With DFT-PBE, we obtain for hexagonal lead monosulfide (P6₃mc) an a of 4.141 Å, a lattice parameter c of 7.604 Å, a calculated density of 7.039 g/cm³, a ⟨dNN⟩ of 2.848 Å and a minimum atomic pair distance r_min of 2.848 Å. In the lab, PbS (galena, Fm-3m) shows a density of 7.596 g/cm³ (calculated from lattice constants, X-ray cell). With optB86b-vdW, we obtain for the (110) surface of Ta2N (I41/amd) (7.7 Å film) (remark: doubtful: it includes the strain energy of another functional's geometry) a surface formation energy of 3.4 J m-2. Calculations on monoclinic GePb₃Se₃Te (Cm) with AM05 yield a calculated maximum bandgap in the neighbourhood of the Fermi energy of 0.267 eV and a calculated energy gap between occupied and unoccupied states of 0.267 eV. With DFT-PBE, we obtain for monoclinic NiPdSi₂ (001) (P2₁/m) (11.7 Å thick film) a density of states within about 0.2 eV of the Fermi energy of 0.444 states/eV per atom. Calculations on a 2D sheet of trigonal beryllium dichloride (P3̄m1) (2 layers thick) with optB88-vdW yield a valence band maximum below the vacuum level of 7.9 eV. Calculations on cubic Bi₃Fe₄SbTa₄ (P4̄3m) with MACE-MPA-0 (machine-learned potential) yield a Voigt–Reuss–Hill shear modulus of 48.16 GPa, a VRH-averaged elastic modulus E of 133.2 GPa, a maximum zone-centre phonon frequency ω_max of the modelled cell of 263.8 cm^-1, an enthalpy of mixing ΔH_mix from the F4̄3m end members TaFeSb and TaFeBi of 0.599 meV per atom, a Hill-averaged Poisson ratio of 0.383 and a speed of sound (longitudinal, polycrystalline) of 4.379 km s⁻¹. Calculations on P substituting for S in wurtzite zinc monosulfide (1 out of 18) with mBJ yield a total spin moment ms of the cell of 1 Bohr magnetons and a largest local magnetic moment (spin contribution) of 0.279 Bohr magnetons. Calculations on the (110) surface of zinc-blende GaSb (F-43m) (10.7 Å film) with PBE+D3(BJ) yield an electron affinity of 4.0 eV. When it is measured, the electron affinity is 4.06 eV (single crystal, (110) face, photoelectric threshold minus gap). Calculations on a 2D sheet of rhombohedral GeI₂Y₂ (R3̄m) (1 monolayer) with PBE+D3(BJ) (remark: doubtful: the gap is so narrow that the bands may be crossed or inverted) yield a calculated direct band gap of 0.502 eV. Calculations on GaAlNAs (P3m1) with DFT-PBE yield a density of states within about 0.4 eV of the Fermi energy of 0.086 states/eV per atom. Calculations on trigonal AuNiPdSn (P3m1) with DFT-PBE yield a density of states within about 0.2 eV of the Fermi energy of 0.500 states/eV per atom and a Fermi-surface average of vF of 4.850 10⁵ m/s. With PET-MAD-S 1.6 (machine-learned potential), we obtain for rhombohedral ordered KTa₀.₇₅Nb₀.₂₅S₃ (R3m) an average volume per atom of 23 Å³ per atom. With GLLB-SC, we obtain for W2Mo2SeSTe6 (Pm) a CBM effective mass of 0.56 m_0. With DFT-PBE, we obtain for the (11-20) surface of Ge3Si (R3m) (6.0 Å film, hydrogen-capped) a valence band maximum below the vacuum level of 4.7 eV. With DFT-HSE06, we obtain for orthorhombic BaO₆PbZr₂ (Pmm2) a calculated energy band gap of 4.9 eV. Calculations on trigonal PtSTe (112̄0) (P3m1) (3.8 Å thick film) with DFT-r2SCAN (remark: doubtful: it includes the strain energy of another functional's geometry) yield a surface formation energy of 0.4 J m-2. Calculations on cubic ordered ScAs₀.₂₅P₀.₇₅ (Pm3̄m) with DFT-PBEsol yield a Voigt–Reuss–Hill shear modulus of 64.27 GPa, a VRH-averaged elastic modulus E of 159.2 GPa, a maximum zone-centre phonon frequency ω_max of the modelled cell of 312.8 cm^-1, an enthalpy of mixing ΔH_mix from the Fm3̄m end members ScAs and ScP of 8.845 meV per atom, a Hill-averaged Poisson ratio of 0.239 and a speed of sound (longitudinal, polycrystalline) of 6.934 km s⁻¹. Calculations on orthorhombic palladium monogermanide (010) (3.6 Å thick film) with DFT-PBEsol yield an E_vac − EF of 4.8 eV. Calculations on rhombohedral CNTiV (112̄0) (R3m) (7.3 Å thick film) with vdW-DF2 yield an E_vac − EF of 3.7 eV. Calculations on monoclinic ordered Ga₀.₂₅Al₀.₇₅As (Pm) with DFT-PBE yield an a of 7.024 Å, a b of 4.059 Å and a lattice parameter c of 13.45 Å. Calculations on low-cristobalite gallium(III) phosphate (110) (4.8 Å thick film) with HSE06@PBE yield a calculated energy band gap of 6.4 eV. In the lab, bulk GaPO4 (P3121) shows a band gap of 7.1 eV. Calculations on trigonal LuN₃Sc₂ (P3̄m1) with PET-OMAD-S (machine-learned potential) yield an elastic stiffness c44 of 156.8 GPa and a Hill-averaged Poisson ratio of 0.174. Calculations on NaLi3AgCl3Br2 (Imm2) with DFT-PBEsol (remark: doubtful: the cell and its end members may not have kept one structure) yield an enthalpy of mixing ΔH_mix from the Immm end members Na₄AgCl₃Br₂ and Li₄AgCl₃Br₂ of 14.41 meV per atom. With DFT-PBE, we obtain for rutile hafnium(IV) oxide (001) (P4₂/mnm) (6.4 Å thick film) a valence band maximum below the vacuum level of 6.5 eV.